formula	symmetry	case	functional	remark	result	experimental value
Y4Co3NiSn2	Cm	-	PBEsol	-	E_form -0.49 eV per atom	-
orthorhombic GaAl₂As₃(100) surface	Cmc2₁	thickness t = 12.0 Å	HSEsol	-	calculated direct band gap 2.328 eV	-
tetragonal Zr₂Ge(100) surface	I4/mmm	thickness t = 5.8 Å	PET-OMat-S (machine-learned potential)	-	surface energy per unit area 1.63 J/m²	-
MgSnSi₂O₆	-	neutral magnesium-on-silicon antisite in a sheet, 30 atoms per supercell	LDA	doubtful	work function Φ 4.45 eV	-
MgSc6Cu5	Cmmm	(010) surface, 20.8 Å film	r2SCAN	-	average distance from each atom to its closest neighbor 2.732 Å; slab thickness d between the centres of the outermost atoms 18.87 Å; smallest interatomic separation 2.654 Å	-
monoclinic Li₃Al₂GaS₆	Cm	-	SevenNet-l3i5 (machine-learned potential)	-	polycrystalline transverse sound velocity 2.466 km s⁻¹; Debye temperature (elastic) 316.7 K	-
tetragonal ordered Hf₀.₈Ti₀.₂C(100) surface	I4/m	thickness t = 14.4 Å	SG4	doubtful: it includes the strain energy of another functional's geometry	surface energy per unit area 2.73 J/m²	-
ScZr2In3	Cmmm	(100) surface, 8.8 Å film	PBEsol	-	work function Φ 3.92 eV	-
Mg2Y6C	C2/m	(001) surface, 22.7 Å film	LDA	doubtful: it includes the strain energy of another functional's geometry	surface energy per unit area 1.04 J/m²	-
rhombohedral Cr₂AlC(112̄0) surface	R3̄m	thickness t = 4.2 Å	PBEsol+DMFT	-	calculated bandgap energy 0.00 eV	bulk Cr2AlC (MAX phase): band gap 0 eV (metallic, no gap)
tetragonal Nb₈Mo(100) surface	I4/mmm	thickness t = 9.8 Å	BEEF-vdW	-	work function Φ 3.85 eV	-
tetragonal Ti₄MoN₄(100) surface	I4/m	thickness t = 9.9 Å	HSE06	-	calculated bandgap energy 0.00 eV	-
orthorhombic HfO₂	Pmn2₁	-	HSE06	-	calculated direct band gap 5.793 eV	HfO2 (monoclinic, P21/c): smallest direct gap 5.61 eV (powder, 300 K, diffuse reflectance)
rock-salt ScSe	Fm-3m	Al substituting for Sc, 1 in 16	PBEsol	-	electronic density of states near the Fermi level (within about 0.4 eV) 0.542 states/eV per atom	-
scheelite-type ErVO₄(001) surface	-	thickness t = 8.3 Å	r2SCAN	-	largest local magnetic moment (spin contribution) 2.960 Bohr magnetons	-
tetragonal NaPoSe₂(101) surface	I4₁/amd	thickness t = 10.7 Å	EV93	-	work function Φ 3.48 eV	-